SbSBr (Pnma) / r²SCAN+D3 / lattice constant a 8.353 Å / lattice constant b 3.947 Å / lattice constant c 9.785 Å; vs expt.: a = 8.26, b = 3.97, c = 9.79 Å (diffraction, on the paper's own axes)
Ca2Fe2O5 (Pnma) / DFT-HSE06 / formation energy -2.4 eV per atom; vs expt.: formation enthalpy = -511.3 kcal/mol (298 K)
potassium peroxide (Cmce) / BEEF-vdW / lattice constant a 6.900 Å / lattice constant b 7.144 Å / lattice constant c 6.583 Å; vs expt.: a = 6.736, b = 7.001, c = 6.479 Å (diffraction, on the paper's own axes)
KY(TeO3)2 (Pnma), on the r2SCAN structure / G0W0 and the Bethe-Salpeter equation, for the lowest exciton, which may be dark or indirect / calculated optical gap 4.47 eV
AuEr (Pm$\bar{3}$m) / OFR2 / volume 22 Å³ per atom; vs expt.: volume = 21.94 Å³/atom (diffraction)
jacobsite (Mn ferrite) / B3LYP / spin moment of Mn 3.92 μB / spin moment of Fe 3.97 μB; vs expt.: ordered moment = 4.6 μB (spinel, for Mn, 4.2 K, tetrahedral A-site average, about 81% Mn, rest Fe, neutron diffraction), ordered moment = 3.78 μB (spinel, for Fe, 300 K, octahedral B site, neutron diffraction)
L12 Rh$_{3}$Ta / BLYP / volume 15 Å³ per atom; vs expt.: volume = 14.38 Å³/atom (diffraction)
Pb2O3 (P21/c) / DFT-r2SCAN / lattice constant a 7.601 Å / lattice constant b 5.673 Å / lattice constant c 7.879 Å / cell angle β 113.02 degrees
zinc-blende cuprous chloride / AM05 / TO phonon at Γ 154 cm⁻¹; vs expt.: zone-centre TO phonon = 158 cm⁻¹ (zincblende, 40 K)
SiP2O7 (Pa-3) / vdW-DF2 / calculated least direct gap 5.16 eV
Mo2N (I41/amd) / revTPSS / bulk modulus 319 GPa; vs expt.: Mo2N (phase not stated): bulk modulus = 301 GPa
skutterudite Fe$_{4}$CeP$_{12}$ / optB86b-vdW / lattice constant a 7.769 Å; vs expt.: a = 7.792 Å (filled skutterudite, X-ray diffraction)
Ag$_{2}$KSbS$_{3}$ (P$\bar{1}$) / BEEF-vdW / calculated band gap 1.9 eV
Au$_{2}$Sc (I4/mmm) / DFT-PBE / volume 19 Å³ per atom
cubic Y2O3 (Ia-3), on the r2SCAN structure / evGW0 / calculated least direct gap 6.46 eV; vs expt.: band gap = 5.6 eV (cubic)
CoBr2 (P-3m1) / r²SCAN+D3, with HSE06's ε∞ (remark: D3 may have made this false) / static dielectric constant 6
3R-copper indium oxide / HSE06+D3 (remark: the highest polar mode's) / TO phonon at Γ 635 cm⁻¹
La3CuO2S3 (Pnma) / PBE0 / formation energy -2.6 eV per atom
Au$_{2}$Er (I4/mmm) / r²SCAN+D3 / volume 20 Å³ per atom; vs expt.: volume = 19.94 Å³/atom (diffraction)
Li4GeS4 (Pnma), on the r2SCAN structure / B3LYP / calculated band gap 4.0 eV; vs expt.: band gap = 4.13 eV (orthorhombic)
antifluorite K2Se (Fm-3m) / PBE0 / volume 38 Å³ per atom; vs expt.: volume = 37.69 Å³/atom (diffraction)
TlTaS3 (Pnma) / HSEsol / lattice constant a 9.204 Å / lattice constant b 3.477 Å / lattice constant c 14.190 Å; vs expt.: a = 9.228, b = 3.503, c = 14.209 Å (diffraction, on the paper's own axes)
HoIr (Pm-3m) / DFT-PBEsol / lattice constant a 3.361 Å; vs expt.: a = 3.383 Å (CsCl type)
BaMn2As2 (I4/mmm) / BLYP / longitudinal speed of sound 3.65 km/s / transverse speed of sound 2.04 km/s / Debye temperature 231 K; vs expt.: Debye temperature = 246 K (tetragonal ThCr2Si2-type, calorimetric, low-temperature heat capacity)
rutile ferrous fluoride (P4$_{2}$/mnm) / RPBE / volume 13 Å³ per atom; vs expt.: volume = 12.16 Å³/atom (diffraction)
Mo$_{3}$Ni$_{2}$O$_{8}$ (P6$_{3}$mc) / PBE+U / formation energy -1.6 eV per atom
A-type praseodymium sesquioxide (P$\bar{3}$m1) / r²SCAN+D3 / formation energy -3.6 eV per atom; vs expt.: formation enthalpy = -1810 kJ/mol (powder, 298.15 K, assessed solution calorimetry)
triuranium silicide (I4/mcm) / B3LYP / spin moment of U 1.63 μB
cubic Laves phase Cr$_{2}$Nb / DFT-r2SCAN / lattice constant a 6.914 Å; vs expt.: a = 6.991 Å (polycrystal, powder X-ray diffraction)
Sr(OH)2 (Pnma) / HSEsol / formation energy -2.0 eV per atom; vs expt.: formation enthalpy = -959.4 kJ/mol, or -1.989 eV/atom (298 K)
1T-zirconium diselenide / optB86b-vdW (remark: without LO-TO splitting) / highest zone-center phonon 245 cm⁻¹
cadmoselite (cadmium selenide) / DFT (LDA) / volume 27 Å³ per atom; vs expt.: volume = 28.05 Å³/atom (diffraction)